Simulation summary

At the RPA@r²SCAN level, TiCo2RuSi5 (space group P3m1) shows a heat of formation of -0.32 eV per atom.
According to SevenNet-l3i5+D3(BJ) (machine-learned potential), TiAlAuSe4 (space group I-4, tetragonal) has a mean atomic volume of 24.2 Å³ per atom.
At the hybrid DFT (HSE06) level, HfNiAgAl (space group F-43m) shows a DOS within ~0.2 eV of EF of 0.331 states/eV per atom, a mean Fermi velocity ⟨vF⟩ of 4.785 10⁵ m/s, a G_Hill of 33.02 GPa, a modulus of elasticity (Hill average) of 91.21 GPa, a second-order elastic constant C11 of 139.6 GPa and a second-order elastic constant C12 of 122.1 GPa.
According to MS-B86bl, AlNi3 (space group Cmmm, orthorhombic) (remark: doubtful: it includes the strain energy of another functional's geometry) has a heat of formation of -0.37 eV per atom. Experiment gives AlNi3 (Pm-3m) a formation enthalpy of -162 kJ/mol (solution calorimetry).
At the DFT (LDA) level, Ag12Al5Sn (space group P-62m) (remark: doubtful: it includes the strain energy of another functional's geometry) shows a heat of formation of -0.08 eV per atom.
According to r²SCAN+SOC, Y4Pt3Ga (space group Pmm2) (-2% biaxial strain in the (001) plane) has a computed energy gap of 0.00 eV.
At the HSEsol level, As3InS6 (space group Cmc21, orthorhombic) shows a computed energy gap of 1.73 eV.
According to PBEsol+SOC, Co2Rh (space group Fd-3m, cubic) has a computed energy gap of 0.00 eV.
According to BLYP, Pd2InTe (space group P-6m2) has a bulk modulus K of 77 GPa.
At the MACE-MPA-0 (machine-learned potential) level, Pd3Ni2Co4 (space group Immm, orthorhombic) shows a lowest optical phonon frequency at Γ (imaginary shown as negative) of 113.0 cm⁻¹.
At the DFT (PBEsol) level, ZnCN2 (space group P63/mmc, hexagonal) shows a lowest optical phonon frequency at Γ (imaginary shown as negative) of 34.24 cm⁻¹.
At the DFT (r2SCAN) level, Al4Ni3Ru2Ta (space group P4mm, tetragonal) shows a heat of formation of -0.63 eV per atom.
At the PET-OMAD-S (machine-learned potential) level, Bi3Sc4Se (space group Cmmm, orthorhombic) (pressure: 3 GPa) shows a mean atomic volume of 23.5 Å³ per atom.
According to SevenNet-l3i5 (machine-learned potential), Sn2CoMgO6 (space group R3, rhombohedral) has a second-order elastic constant C44 of 46.02 GPa, a ν (Hill average) of 0.323, a vL (polycrystal) of 5.994 km s⁻¹, a vt (polycrystal) of 3.065 km s⁻¹ and a Debye temperature ΘD from the average sound velocity of 449.9 K.
At the MACE-MPA-0+D3(BJ) (machine-learned potential) level, TiHgK2Se4 (space group I-42m, tetragonal) (remark: without LO-TO splitting) shows a highest phonon wavenumber at q = 0 (without LO–TO splitting) of 302 cm⁻¹.
According to r²SCAN+D3(BJ), Te2O3F2 (space group P-1) (+3.6% uniaxial strain along [100]) has a lattice constant a of 5.251 Å, a unit cell dimension b of 6.125 Å, a lattice parameter c of 6.821 Å, a calculated density of 5.626 g cm⁻³, a mean distance to the closest neighbouring atom of 1.919 Å and a shortest Te–X distance (X in the first shell) of 1.887 Å. In the lab, Te2O3F2 (P-1) shows a = 5.153, b = 6.257, c = 6.888 Å (single crystal, single-crystal X-ray diffraction, on the paper's own axes).
At the PET-OMat-S (machine-learned potential) level, Bi2Sb2Se3Te3 (space group Imm2) shows a mean atomic volume of 31.0 Å³ per atom.
At the r²SCAN+SOC level, PbTe (space group Pm-3m) shows a mean atomic volume of 31.5 Å³ per atom. Experiment gives PbTe (Fm-3m) a volume of 29.18 Å³/atom (diffraction).
At the DFT (r2SCAN) level, VGaO4 (space group P2/c, monoclinic) (remark: doubtful) shows a hole effective mass mh* harmonically averaged over directions of 1.112 m₀.
According to DFT (PBEsol), AlB2-type TaB2 (uniaxial strain ε = +2.4% along [11-20]) has a lowest optical phonon frequency at Γ (imaginary shown as negative) of 380.7 cm⁻¹.
According to PBEsol+DMFT, Re2V2S3Te5 (space group P3m1, trigonal) has a largest long-lived d-shell local moment in the paramagnetic state of 0.832 Bohr magnetons, a largest unscreened (instantaneous) d-shell local moment of 2.044 Bohr magnetons and a quasiparticle mass enhancement of 1.433.
According to PET-OMat-S (machine-learned potential), Co2MoCrTi4 (space group P4/mmm, tetragonal) has a mean atomic volume of 14.1 Å³ per atom.
At the hybrid DFT (HSE06) level, Zr3GeO8 (space group I-42m, tetragonal) (pressure: 4.5 GPa) shows a CBM effective mass of 1.17 m₀.
At the DFT (r2SCAN) level, Al4GaIr5 (space group P4/mmm, tetragonal) (in the Co5GaAl4 lattice) shows a second-order elastic constant C33 of 768.4 GPa, a second-order elastic constant C44 of 252.9 GPa, a ν (Hill average) of 0.316, a vL (polycrystal) of 7.005 km s⁻¹, a vt (polycrystal) of 3.634 km s⁻¹ and a Debye temperature ΘD from the average sound velocity of 539.6 K.